{"compound": "BaSrNb2O6", "space_group": "P4/mmm", "method": "r2SCAN", "shear modulus [GPa]": 94, "Young's modulus [GPa]": 243}
{"compound": "BeAg2SiS4", "space_group": "Pc", "system": "(010) surface plane", "method": "r2SCAN+rVV10", "surface energy [J/m2]": 0.42}
{"compound": "spinel Rh2MgO4", "space_group": "Fd-3m", "system": "temperature: 300, mass of: Rh, mass: 27.0", "method": "Boltzmann equation in r2SCAN, with Rh's mass set to 27", "share of the lattice thermal conductivity that is tunnelling between modes at 300 K by the Boltzmann equation in r2SCAN, with one element's mass changed [%]": 1.00, "share of the heat-carrying phonons' scattering that is by four-phonon collisions at 300 K by the Boltzmann equation in r2SCAN, with one element's mass changed [%]": 3.0, "free path beyond which half of the heat is carried at 300 K by the Boltzmann equation in r2SCAN, with one element's mass changed [nm]": 128.8, "lattice thermal conductivity along a at 300 K by the Boltzmann equation in r2SCAN, with one element's mass changed [W/(m K)]": 55.12, "lattice thermal conductivity along b at 300 K by the Boltzmann equation in r2SCAN, with one element's mass changed [W/(m K)]": 55.12, "lattice thermal conductivity along c at 300 K by the Boltzmann equation in r2SCAN, with one element's mass changed [W/(m K)]": 55.12}
{"compound": "CoPtF6", "space_group": "R-3", "measured": "volume = 12.46 Å³/atom (diffraction)", "method": "r2SCAN", "volume [Å³/atom]": 12.3}
{"compound": "chalcopyrite AlAgTe2", "method": "strained cells' stresses (r2SCAN+rVV10)", "longitudinal modulus, as AMSET was given it [GPa]": 73}
{"compound": "Cu3PdLa4", "space_group": "Pmm2", "method": "Meep, on r2SCAN", "wire-grid extinction ratio at 365 nm [dB]": 23.3, "wire-grid transmittance at 365 nm [%]": 65}
{"compound": "BiAgBaSe3", "space_group": "P2_1/m", "method": "r2SCAN+rVV10", "density [g/cm³]": 6.69, "energy above competing phases [meV/atom]": 8, "cohesive energy [eV/atom]": 3.71}
{"compound": "SnCrAsO6", "space_group": "P-31c", "system": "double counting: following, bands: r2scan, kelvin: 600, wavelength: 633", "method": "r2SCAN+DMFT at 600 K with no U on the anions", "reflectance at 633 nm by DMFT [%]": 18, "absorption coefficient at 633 nm by DMFT [per μm]": 1.7, "photon energy at which an insulator's absorption reaches 5 per μm by DMFT [eV]": 2.3, "solar absorptance of an insulator's 200 nm film by DMFT [%]": 33}
{"compound": "SnRh2La2", "space_group": "C2/c", "system": "(010) surface plane", "method": "r2SCAN", "work function [eV]": 3.32}
{"compound": "PdSr3Ba2", "space_group": "Immm", "system": "(013) surface plane", "method": "r2SCAN", "remark": "perhaps lowered by a distortion", "surface energy [J/m2]": 0.34}
{"compound": "Ni4Zr3As4", "space_group": "Immm", "method": "r2SCAN", "density [g/cm³]": 8.05, "energy above competing phases [meV/atom]": 67, "cohesive energy [eV/atom]": 5.11, "states at Fermi level [per eV per atom]": 0.41}
{"compound": "FeSi-type ZrSb", "method": "r2SCAN", "volume [Å³/atom]": 22.8}
{"compound": "MnSiO3", "space_group": "P21/c", "method": "Boltzmann equation in r2SCAN+U", "remark": "without scattering by spins", "ratio of the best direction's lattice thermal conductivity to the worst's at 300 K by the Boltzmann equation in r2SCAN+U": 2.15, "lattice thermal conductivity in its worst direction at 300 K by the Boltzmann equation in r2SCAN+U [W/(m K)]": 2.69, "mean lattice thermal conductivity in r2SCAN+U at 300 K [W/(m K)]": 3.76}
{"compound": "MgB4", "space_group": "Pnma", "system": "temperature: 900, bands: hse06, carriers: electrons, doping: 19", "method": "AMSET without the carriers' screening of phonons (r2SCAN's bands fitted to HSE06's, with spin-orbit coupling)", "Seebeck coefficient with 10¹⁹ electrons per cm³ at 900 K by AMSET [μV/K]": -460, "peak power factor with electrons at 900 K by AMSET [μW/(cm K²)]": 33.2, "peak power factor with electrons at 900 K by AMSET along the best axis [μW/(cm K²)]": 73.0, "ratio of the best axis's peak power factor with electrons at 900 K by AMSET to the worst axis's at that doping": 8.2, "peak figure of merit with electrons at 900 K for an assumed lattice": 1.48}
{"compound": "ordered ZnSe0.2S0.8", "space_group": "I-4m2", "method": "HSE06+D3", "net moment [μB/atom]": 0.00}
{"compound": "Er4LiGe4", "space_group": "Pnma", "system": "(111) surface plane", "method": "r2SCAN", "surface energy [J/m2]": 1.26}
{"compound": "Nb2NiO6", "space_group": "C2/c", "system": "(110) surface plane", "method": "r2SCAN+U", "surface energy [J/m2]": 0.49}
{"compound": "TiLi2SiO5", "space_group": "Pnma", "system": "temperature: 300", "method": "r2SCAN", "lattice thermal conductivity along c at 300 K by the Boltzmann equation in r2SCAN [W/(m K)]": 3.76, "rise in the lattice thermal conductivity in r2SCAN at 300 K with one isotope of each element [%]": 0.99}
{"compound": "Sc3FeAl3Ge2", "space_group": "P-62m", "method": "r2SCAN", "density [g/cm³]": 4.53, "energy above competing phases [meV/atom]": -27, "cohesive energy [eV/atom]": 4.61, "states at Fermi level [per eV per atom]": 0.16}
{"compound": "hexagonal Li2O2", "space_group": "P63/mmc", "measured": "highest zone-centre phonon = 788 cm⁻¹ (powder, Raman)", "method": "r2SCANh", "remark": "without LO-TO splitting", "top optical phonon [cm-1]": 876}
{"compound": "Cu3Ca2", "space_group": "Cmcm", "method": "r2SCAN, intrinsic part, bands filled at 300 K", "spin Hall conductivity in r2SCAN [ħ/e S/cm]": 26}
{"compound": "Tl2S3", "space_group": "Cmc21", "method": "r2SCAN", "density [g/cm³]": 6.18, "energy above competing phases [meV/atom]": 18, "cohesive energy [eV/atom]": 2.86}
{"compound": "Rh3Sb", "space_group": "Pmmn", "method": "r2SCAN", "remark": "the magnetic order is undecided", "net moment [μB/atom]": 0.18}
{"compound": "V2Ti2O7", "space_group": "P-1", "method": "r2SCAN, with HSE06's ε∞", "highest vibration at Γ, with the longitudinal shift [cm⁻¹]": 875, "static birefringence": 1.848}
{"compound": "LiBi4Nb3O14", "space_group": "C2/c", "system": "(001) surface", "method": "r2SCAN+rVV10", "surface energy [J/m2]": 0.94}
{"compound": "Pu2Si3", "space_group": "Cmcm", "method": "r2SCAN", "net moment [μB/atom]": 0.00}
{"compound": "ErFe3B4O12", "space_group": "R32", "method": "r2SCAN+U", "energy of formation [eV/atom]": -2.50}
{"compound": "ordered Ag2Se2.5S0.5", "space_group": "Pmmn", "system": "(201) surface plane", "method": "r2SCAN", "work function [eV]": 5.47}
{"compound": "schafarzikite-type ZnSb2O4", "method": "r2SCAN", "net moment [μB/atom]": 0.00}
{"compound": "CoHoGe", "space_group": "Pnma", "method": "r2SCAN", "rise of the highest Raman-active line for 1% of linear compression [cm⁻¹]": 12.4}
{"compound": "NaSr3IrO6", "space_group": "R-3c", "measured": "volume = 14.08 Å³/atom (diffraction)", "method": "r2SCAN", "volume [Å³/atom]": 14.0}
{"compound": "MnBaTeO6", "space_group": "P-31c", "method": "r2SCAN", "net moment [μB/atom]": 0.00}